Simulation summary

SrRh6GeSb3 in No. 187 by DFT-r2SCAN => unscreened Drude plasma energy 3.17 eV, smallest eigenvalue of the unscreened plasma frequency tensor 3.06 eV, energy of the lowest plasmon mode 17.71 eV, opaque-surface solar absorptance α_sol 47 %, fraction of daylight transmitted by a 10-nm-thick film 22 %, width of the hyperbolic frequency range 0.00 eV
Ca2TeO5 in No. 14 by DFT-HSE06 => theoretical energy band gap 4.5 eV
2H-chromium diselenide by DFT-HSE06 => theoretical minimum direct band gap 0.70 eV; vs experiment: CrSe2 (1H (trigonal prismatic) monolayer, P63/mmc): band gap = 0.75 eV (monolayer, film, nanostructure, scanning tunneling spectroscopy)
Sr2Pt3Zn4Sn in No. 115 by DFT-r2SCAN => Fermi-level DOS projected onto Sr 4d orbitals (per eV per Sr atom) 0.29, Fermi-level DOS projected onto Pt 5d orbitals (per eV per Pt atom) 0.18, Fermi-level DOS projected onto Zn 3d orbitals (per eV per Zn atom) 0.007, Fermi-level DOS projected onto Sn 5s orbitals (per eV per Sn atom) 0.047, Fermi-level DOS projected onto Sn 5p orbitals (per eV per Sn atom) 0.48
La2Pt3Ga2 in Cmcm by DFT-r2SCAN => formation energy from the elements -1.1 eV atom⁻¹
SrNi(CN)4·5H2O in No. 12 by r²SCAN+rVV10 => volume 11 Å³/atom
V4AuC2As in No. 187 by DFT-r2SCAN => CIELAB lightness L* 81, color coordinate a* -4, b* 7, C* (CIELAB color) 8
GdCo9Si4 in I4/mcm by DFT-r2SCAN => volume 12 Å³/atom
ScZr2GaC in P4/mmm by DFT-r2SCAN => unscreened Drude plasma energy 3.73 eV, smallest eigenvalue of the unscreened plasma frequency tensor 3.64 eV, energy of the lowest plasmon mode 15.83 eV, opaque-surface solar absorptance α_sol 52 %, fraction of daylight transmitted by a 10-nm-thick film 16 %, width of the hyperbolic frequency range 0.00 eV
Ca4Pd2Pt in No. 166 by DFT-r2SCAN => elastic modulus c11 78.3 GPa, elastic modulus c12 35.1 GPa, elastic modulus c13 34.4 GPa, elastic modulus c33 67.6 GPa, elastic modulus c44 25.8 GPa, elastic modulus c14 6.0 GPa
K3Ce2TiS6 in No. 12 by DFT-HSE06 => theoretical minimum direct band gap 2.25 eV
ZrNiRhIn in F-43m by DFT-r2SCAN => In 5s electron count per atom (filled states) 1.1, barycentre of the filled part of the In 5s band referenced to the Fermi energy -6.75 eV, In 5p electron count per atom (filled states) 2.5, barycentre of the filled part of the In 5p band referenced to the Fermi energy -3.25 eV